rhombohedral AgAlAu (space group R3m, rhombohedral) / PBEsol / mean atomic volume: 16.4 A^3/atom
alpha-GeTe (space group R3m) / PBE / mean atomic volume: 28.9 A^3/atom; vs lab value: GeTe (Fm-3m): volume = 27.27 Å³/atom (diffraction)
orthorhombic C2HfN6Nb7 (space group Pmm2, orthorhombic) / revTPSS / mean atomic volume: 11.1 A^3/atom
CuCo2Ni3 (space group C2/m) / EAM (force field) / mean atomic volume: 11.1 A^3/atom
Al4AsSb3 (space group Cm), -0.75% biaxial strain in the (010) plane / PBEsol / mean atomic volume: 27.3 A^3/atom
rhombohedral C5Hf4V (space group R-3m, rhombohedral) / PBE / mean atomic volume: 11.8 A^3/atom
trigonal CGe2Si2Sn (space group P3m1, trigonal) / optB86b-vdW / mean atomic volume: 18.3 A^3/atom
hexagonal Co3Rh (space group P-6m2, hexagonal), at 20 GPa / CHGNet 0.3.0 (machine-learned potential) / mean atomic volume: 10.9 A^3/atom
tetragonal O2Si (space group I-4, tetragonal), +0.75% biaxial strain in the (110) plane / PBE / mean atomic volume: 16.8 A^3/atom; vs lab value: unstrained O2Si (P3221): volume = 12.55 Å³/atom (diffraction)
rhombohedral LiS2Sb (space group R-3m, rhombohedral) / PET-MAD-S 1.6 (machine-learned potential) / mean atomic volume: 20.4 A^3/atom
rutile O2Sn (space group P42/mnm, tetragonal), +1.5% biaxial strain in the (110) plane / LDA / mean atomic volume: 12.5 A^3/atom; vs lab value: unstrained O2Sn (P42/mnm): volume = 11.92 Å³/atom (diffraction)
tetragonal Lu2O4Zn (space group I4/mmm, tetragonal) / PBEsol / mean atomic volume: 11.9 A^3/atom
elpasolite F6KRb2V, -3.6% uniaxial strain along [111] / PET-OMat-S (machine-learned potential) / mean atomic volume: 18.4 A^3/atom; vs lab value: unstrained F6KRb2V (Fm-3m): volume = 17.36 Å³/atom (diffraction)
tetragonal Ga2PtRu (space group P4/mmm, tetragonal) / PET-OMat-S (machine-learned potential) / mean atomic volume: 14.5 A^3/atom
tetragonal AsNb (space group I41md, tetragonal) / r2SCAN / mean atomic volume: 17.6 A^3/atom; vs lab value: volume = 17.39 Å³/atom (diffraction)
orthorhombic CW2 (space group Pnnm, orthorhombic) / PET-OMAD-S (machine-learned potential) / mean atomic volume: 12.3 A^3/atom
SnSi7C8 (space group P3m1), -2% uniaxial strain along [0001] / PBE+D3 / mean atomic volume: 10.9 A^3/atom
cubic C5Si3 (space group P-43m, cubic) / rSCAN / mean atomic volume: 9.2 A^3/atom
monoclinic MoO8TaV (space group Cm, monoclinic), -2% uniaxial strain along [001] / PET-OMat-S (machine-learned potential) / mean atomic volume: 13.6 A^3/atom
orthorhombic AsIn4P2Sb (space group Pmm2, orthorhombic), +1.5% uniaxial strain along [010] / GFN1-xTB (tight binding) / mean atomic volume: 28.8 A^3/atom
InGaSbP (space group R3m) / PBEsol / mean atomic volume: 27.1 A^3/atom
w-BN, +1.2% uniaxial strain along [1-100] / PET-OMAD-S (machine-learned potential) / mean atomic volume: 5.9 A^3/atom; vs lab value: unstrained BN (F-43m): volume = 5.91 Å³/atom (diffraction)
Ta2WCo9 (space group R3m) / r2SCAN+rVV10 / mean atomic volume: 11.4 A^3/atom
Zn2SSe (space group P3m1), +4.5% uniaxial strain along [11-20] / PBEsol+D3(BJ) / mean atomic volume: 20.4 A^3/atom